Calculated properties

[DFT-HSE06] (100) CaAu2GaAl surface (P4/nmm, no. 129), 6.5 Å thick layer: calculated band gap = 0.00 eV
[DFT-HSE06] Hf6Zr2N (Fm-3m, no. 225): calculated band gap = 0.00 eV
[N12] ScInN2 (P3m1), (11-20) surface, 5.3 Å film: calculated band gap = 0.92 eV
[vdW-DF-C09] CoCu8 (I4/mmm, no. 139): calculated band gap = 0.00 eV
[DFT-HSE06] half-Heusler ZrNiBi: calculated band gap = 0.00 eV
[SCAN+rVV10] BiInSb2Se6 (Cm, no. 8): calculated band gap = 0.72 eV
[DFT-PBEsol] Mo5Al3 (I4/mcm), (001) surface, 11.1 Å film: calculated band gap = 0.00 eV
[HSE06+D3(BJ)] AsP (P3m1, no. 156), two-dimensional crystal, 1-layer: calculated band gap = 2.59 eV [measured: bulk AsP (alloy, Cmce): band gap = 0.23 eV (FTIR absorption)]